Simulation summary

Crystal & Symmetry & System & Functional & Remark & Result & lab value \\
\hline
CaSi2 & P6/mmm & on the lattice of BaSi2 & DFT-PBE & doubtful & average band velocity magnitude at E$_F$ 7.229 10⁵ m/s & - \\
NiPt & R-3m & at 1.5 GPa & DFT-PBEsol & - & theoretical energy band gap 0.00 eV & Pt0.5Ni0.5 (alloy, disordered fcc, Fm-3m) at ambient pressure: band gap 0 eV (a metal, no gap) \\
Cs$_3$SbAsBr$_9$ & #156 & - & HSE06@PBE & - & theoretical energy band gap 2.67 eV & - \\
Co$_4$HfZrSi$_4$ & #12 & +3.6% [001]/[010] shear strain & DFT-PBEsol & - & theoretical energy band gap 0.00 eV & - \\
AgInO$_2$ & #156 & - & DFT-PBEsol & - & density of states within about 0.2 eV of the Fermi energy 0.404 states/eV per atom; average band velocity magnitude at E$_F$ 1.318 10⁵ m/s & - \\
wurtzite CdSe & #186 & +0.75% equibiaxial strain in (0001) & DFT-PBEsol & - & volume 28.2 A^3/atom & unstrained CdSe (P63mc): volume 28.05 Å³/atom (diffraction) \\
chalcopyrite CdSnSb$_2$ & - & -0.75% equibiaxial strain in (001) & DFT-PBEsol & - & theoretical energy band gap 0.00 eV & - \\
AlPt$_3$ & #221 & same cell size and shape as MnPt$_3$ & MACE-MPA-0 (machine-learned potential) & - & B$_0$ 227 GPa & - \\
BaSnHfZrO6 & I-4 & - & DFT (r2SCAN) & - & ΔE$_f$ -3.16 eV/atom & - \\
TaMoSe$_4$ & #187 & uniaxially strained by +1.6% along [11$\bar{2}$0], zero transverse strain & r2SCAN+rVV10 & - & density of states within about 0.2 eV of the Fermi energy 0.407 states/eV per atom & - \\
Ag$_5$CuIn$_2$ & #25 & uniaxial strain ε = +3% along [010] & DFT-PBE & - & a 4.742 Å; unit-cell edge length b 6.078 Å; c-axis length 5.094 Å; mass per unit volume 9.417 g/cm3; mean NN distance 2.908 Å; smallest first-neighbour distance of indium 2.886 Å & - \\
ordered ZnSe$_{0.75}$Te$_{0.25}$ & #8 & - & HSE06@PBE & - & theoretical energy band gap 1.66 eV & - \\